Computed values

P-type conduction in tetragonal AgCuHgSnTe₄ (#82) was studied in r2SCAN + SOC (remark: The undoped crystal's own electrons and holes change the coefficient by 10 μV/K or more up to 10²⁰ per cm³ at 300 K, up to 10²⁰ at 600 K and up to 10²⁰ at 900 K, and the second set's often at heavier doping and lower temperature too. Those values, of which some even have their sign reversed, hang on the overlap, and on giving electrons and holes the same relaxation time. r2SCAN can close a real gap. HSE06 gives these bands a gap of 0.11 eV), where its Seebeck coefficient at 300 K (doping 1e+18 per cm³) equals -11 μV/K, its Seebeck coefficient at 300 K (doping 1e+19 per cm³) equals -6 μV/K, its Seebeck coefficient at 300 K (doping 1e+20 per cm³) equals 29 μV/K and its Seebeck coefficient at 300 K (doping 1e+21 per cm³) equals 34 μV/K. Within r2SCAN+U, Sr4MoO6 (C2/c) is found to have a mean phonon frequency (Sr) of 142 cm-1, a mean phonon frequency (Mo) of 243 cm-1 and a mean phonon frequency (O) of 358 cm-1. tetragonal Pt₂CuIn (#123) was studied in r2SCAN + SOC (remark: The undoped crystal's own electrons and holes change the coefficient by 10 μV/K or more up to 10²¹ per cm³ at 300 K, up to 10²¹ at 600 K and up to 10²¹ at 900 K, and the second set's often at heavier doping and lower temperature too. Those values hang on the overlap, and on giving electrons and holes the same relaxation time), where its undoped carriers of each sign (300 K) equals 2.4e+21 per cm³, its undoped carriers of each sign (600 K) equals 2.5e+21 per cm³ and its undoped carriers of each sign (900 K) equals 2.6e+21 per cm³. Within PBEsol + SOC, YScPt2Ga2 (P-3m1) is found to have a highest phonon energy of 33 meV. tetragonal CaLa₂Te₄ (#122) (at 600 K) was studied in r2SCAN+rVV10, where its lattice thermal conductivity within one 100 nm grain (a) equals 0.53 W/(m K), its lattice thermal conductivity within one 100 nm grain (b) equals 0.53 W/(m K) and its lattice thermal conductivity within one 100 nm grain (c) equals 0.56 W/(m K). Within r2SCAN, monoclinic MgV₂O₆ (#12) (remark: without LO-TO splitting) is found to have a highest zone-center phonon frequency of 1013 cm-1. Experiment gives it a highest zone-centre phonon of 925 cm⁻¹ (powder, Raman). Within HSE06, monoclinic Zn₄(P₂S₆)₃ (#12) is found to have an electronic permittivity of 4.61, a refractive index of 2.15, a birefringence of 0.231, a reflectance below the gap of 0.133 and an electronic polarisability of 81.6 Å³ per formula unit. NiGeF6 (P-31c) was studied in r2SCAN+U and HSE06, where its electronic permittivity equals 2.27, its ionic permittivity equals 2.91, its refractive index equals 1.51, its birefringence equals 0.017, its reflectance below the gap equals 0.041 and its electronic polarisability equals 6.29 Å³ per formula unit.